DFT results

Formula  Space group  System  Functional  Total magnetic moment per atom [μ_B/atom]  expt.
Co3Pd  C2/m  +0.75% biaxial strain in the (001) plane  GGA-PBEsol  1.36  -
Sr2TiRuO6  P4/mmm, No. 123  +1.2% equibiaxial strain in (100)  GGA-PBEsol  0.06  -
Mn3FeNi12  P4/mmm, No. 123  +4.5% biaxial strain parallel to (001), zero out-of-plane strain  GGA-PBEsol  1.23  -
MnFeCoNi  Pmm2, No. 25  +1.6% equibiaxial strain in (001)  GGA-PBEsol  0.92  unstrained MnFeCoNi (fcc, Fm-3m): saturation moment per atom = 0.19 μB (as-cast, not at 0 K)
VSnSe3S  -  atomically thin sheet, ε_biax = +1.6% in plane  GGA-PBEsol  0.12  -
AlBiFe2O6  R3  +1.5% uniaxial strain along [0001], other dimensions held  GGA-PBEsol  0.00  -
MnSn2  I4/mcm  -1.5% biaxial strain in the (100) plane  GGA-PBEsol  0.64  -
VSnSe4  P2/m, No. 10  fixed VSnS4 cell  PBE+D3(BJ)  0.13  -
MnCoPdNi  Pmmm, No. 47  -  PBE+D2  1.53  -
D019 Fe3Sn  -  -  GGA-PBEsol  1.72  net moment = 1.7 μB/atom (at 2 K, by SQUID magnetometry, on a single crystal)
MnOsSn  P63/mmc, No. 194  -  GGA-PBE  1.04  -
FeCoPd  Imm2, No. 44  -  revTPSS  1.63  -